First-principles data

CsCl-type OsTi | B3LYP | V/N: 15.0 Å^3/atom [experiment: volume 14.61 Å³/atom (diffraction)]
disodium trititanate (Na2Ti3O7) [No. 11] | r2SCAN | lattice constant a: 8.551 Å | b-axis lattice constant: 3.784 Å | c-axis lattice parameter: 9.137 Å | angle β between lattice vectors a and c: 101.72 °